Calculated properties

- Li2In2SiSe6 (Cc): HSE06 theoretical minimum direct band gap 2.46 eV, theoretical energy gap including spin-orbit interaction 2.40 eV; vs observed: band gap = 2.54 eV (powder)
- yttrium protactinium oxide YPaO4 (I41/amd): HSE06 theoretical minimum direct band gap 4.70 eV
- CaLaMgTaO6 (Pc): HSE06 theoretical minimum direct band gap 5.89 eV
- ZnGeTeO6 (P312): HSE06 theoretical minimum direct band gap 4.07 eV
- Al2SbAs (I-42d): HSE06+D3 theoretical minimum direct band gap 1.77 eV, crystal density 4.17 g cm⁻³, energy above the convex hull of competing phases 17 meV/atom
- Na2Sn2Se3 (I213): HSE06 theoretical minimum direct band gap 1.30 eV, theoretical energy gap including spin-orbit interaction 1.07 eV
- sodium bismuth oxide Na3BiO4 (P2/c): HSE06 theoretical minimum direct band gap 2.72 eV; vs observed: band gap = 2.61 eV (monoclinic, powder)
- MgSiAsP (I212121): HSE06 theoretical minimum direct band gap 1.89 eV, theoretical energy gap including spin-orbit interaction 1.87 eV
- SrCa3O4 (R-3m): HSE06 theoretical minimum direct band gap 5.37 eV, theoretical energy gap including spin-orbit interaction 5.02 eV
- tin selenide SnSe2 (Fdd2): HSE06 theoretical minimum direct band gap 2.40 eV, theoretical energy gap including spin-orbit interaction 2.30 eV; vs observed: SnSe2 (CdI2 type, P-3m1): smallest direct gap = 1.62 eV (single crystal, 300 K, forbidden direct transitions, optical absorption edge); SnSe2 (phase not stated): band gap = 1.0 eV (single crystal, indirect, forbidden transitions, optical absorption)
- MgHg4Te5 (I-4m2): HSE06+D3 theoretical minimum direct band gap 0.60 eV, theoretical energy gap including spin-orbit interaction 0.31 eV, crystal density 7.33 g cm⁻³, energy above the convex hull of competing phases 17 meV/atom
- olivine Mg2SiO4, NM calculation: r2SCAN+rVV10 theoretical minimum direct band gap 5.67 eV; vs observed: Mg2SiO4 (forsterite, olivine, Pnma): band gap = 8.8 eV (approximate)
- pyrite-type MgTe2: HSE06 theoretical minimum direct band gap 1.84 eV
- scheelite HfGeO4: PBE0 theoretical minimum direct band gap 7.16 eV, crystal density 8.46 g cm⁻³, energy above the convex hull of competing phases -20 meV/atom
- Zn2Ta2O7 (C2/m): HSE06 theoretical minimum direct band gap 5.28 eV
- RaBa(O2)2 (Cmmm): HSE06 theoretical minimum direct band gap 3.94 eV